DFT results

Calculations on Ge$_4$Zn$_2$O$_4$Br$_3$Cl (P1, No. 1) with r²SCANh yield a calculated lowest direct band-gap energy E$_{dir}$ of 3.370 eV.

With evGW0@r²SCAN, we obtain for ordered Cd$_{0.75}$Hg$_{0.25}$Te (Pmm2, No. 25) a calculated lowest direct band-gap energy E$_{dir}$ of 1.025 eV. In the lab, Cd0.75Hg0.25Te (alloy, F-43m) shows an optical gap of 1.03 eV (film, electrodeposited, annealed at 300 C, optical absorption).

Calculations on Au2CdGeS4 (Pmn21) with HSE06 yield a calculated lowest direct band-gap energy E$_{dir}$ of 2.318 eV.

Calculations on InGaO$_3$ (P6$_1$, No. 169) (-3% uniaxial strain along [0001], other dimensions held) with GLLB-SC yield a calculated lowest direct band-gap energy E$_{dir}$ of 4.466 eV. Experimentally, unstrained InGaO3 (β-Ga2O3 type, C2/m) has a band gap of 3.3 eV (approximate).

With HSE12s, we obtain for CuNbO$_3$ (P2$_1$/c, No. 14) (+2% biaxial strain in the (001) plane, other dimensions held) a calculated lowest direct band-gap energy E$_{dir}$ of 2.281 eV and a median photon energy of the optical transitions of 6.377 eV. Experimentally, unstrained CuNbO3 (C2/m) has a smallest direct gap of 2.09 eV (powder, diffuse reflectance).

With HSE06, we obtain for ordered Sn$_{2.5}$Si$_{0.5}$N$_4$ (R$\bar{3}$m, No. 166) a calculated lowest direct band-gap energy E$_{dir}$ of 1.615 eV.

Calculations on Bi8O8Te3S (P4/mmm) (+1.5% shear strain between [110] and [001]) with HSE06 yield a calculated lowest direct band-gap energy E$_{dir}$ of 1.304 eV.

Calculations on CH7N7O4 (Pc) (at 2 GPa) with LAK yield a calculated lowest direct band-gap energy E$_{dir}$ of 2.432 eV.

With WC, we obtain for Tl$_2$GeSe$_3$ (P$\bar{1}$, No. 2) (-1.5% biaxial strain in the (001) plane) a calculated lowest direct band-gap energy E$_{dir}$ of 1.261 eV. When unstrained Tl2GeSe3 (triclinic, P-1) is measured, the band gap is 1.7 eV.

Calculations on C$_7$H$_5$Br$_2$NO$_2$ (P$\bar{1}$, No. 2) (+2% uniaxial strain along [010], other dimensions held) with M05-2X yield a calculated lowest direct band-gap energy E$_{dir}$ of 6.494 eV.

With r²SCAN+D3(BJ), we obtain for HfS3 (P21/m) (+1.5% uniaxial strain along [100]) a calculated lowest direct band-gap energy E$_{dir}$ of 1.492 eV. Experimentally, HfS3 (monoclinic ZrSe3-type, P21/m) has a smallest direct gap of 2.3 eV (nanostructure, UV-vis-NIR absorption).

Calculations on HfSSe (P6$_3$mc, No. 186) with DD-RSH-CAM yield a calculated lowest direct band-gap energy E$_{dir}$ of 2.350 eV.